First-principles data

r²SCAN+rVV10 run on Ag₂BeGeSe₄ (I4̄) finished: ΔEf = -0.40 eV per atom
r²SCAN run on PrIr₂Zn₄ (P4₂/mnm) finished: ΔEf = -0.44 eV per atom
r²SCAN run on Sc₄NiGe₈(101) surface (Pmm2), non-spin-polarized finished: surface formation energy = 1.14 J m⁻²
G0W0@r²SCAN (with r²SCAN's spin-orbit coupling added) run on zinc-blende GeSi (F-43m) finished: smallest direct bandgap in single-shot GW (G₀W₀) with spin–orbit effects = 2.56 eV, lowest direct bandgap relative to the fundamental bandgap (one-shot GW with spin-orbit interaction) = 1.36 eV
r²SCAN run on Zr₄InC₂Sb (P6̄m2) finished: volume = 18.2 Å³/atom
r²SCAN run on La3Pd4Sb4 (Immm) finished: crystal density = 8.14 g/cm³, E_hull (compound itself excluded from the hull) = 39 meV per atom, E_coh per atom = 4.58 eV per atom, electronic density of states at the Fermi level N(EF) = 0.37 per eV per atom
the study of a defect (r²SCAN, against HSE06's band edges, with one trapped carrier's self-interaction removed) run on tin disulfide (Fd3̄m), Sb_Sn finished: mid-gap defect formation energy in the most favourable chemical-potential limit = 0.04 eV
r²SCAN run on GdCo4B (P6/mmm) finished: net magnetic moment μ = 0.42 μB/atom [observed: saturation moment per atom = 0.56 μB (5 K, spontaneous magnetization)]
G0W0@r²SCAN (with r²SCAN's spin-orbit coupling added) run on MgAl₂Se₄ (R3̄m) finished: smallest direct bandgap in single-shot GW (G₀W₀) with spin–orbit effects = 2.90 eV, lowest direct bandgap relative to the fundamental bandgap (one-shot GW with spin-orbit interaction) = 0.00 eV
r²SCAN+rVV10 run on K₃Mg₂Cl₇ (I4/mmm) finished: ΔEf = -2.28 eV per atom
r²SCAN+rVV10 run on MnPd₃Te₈ (C2/m) finished: volume = 24.9 Å³/atom
r²SCANh run on CuHg₁₂Cd₁₁O₂₄ (C2/m) finished: theoretical energy band gap = 1.59 eV
r²SCAN run on SrPt₂InGe (P4/nmm) finished: crystal density = 10.41 g/cm³, E_hull (compound itself excluded from the hull) = -13 meV per atom, E_coh per atom = 4.75 eV per atom, electronic density of states at the Fermi level N(EF) = 0.50 per eV per atom
r²SCAN run on B2 CoAl (Pm-3m) finished: net magnetic moment μ = 0.00 μB/atom
r²SCAN run on RbSm₂CuSe₄(110) surface (Cmcm) finished: surface formation energy = 0.52 J m⁻²
HSEsol run on Y₃SbO₆ (R3) finished: ΔEf = -3.06 eV per atom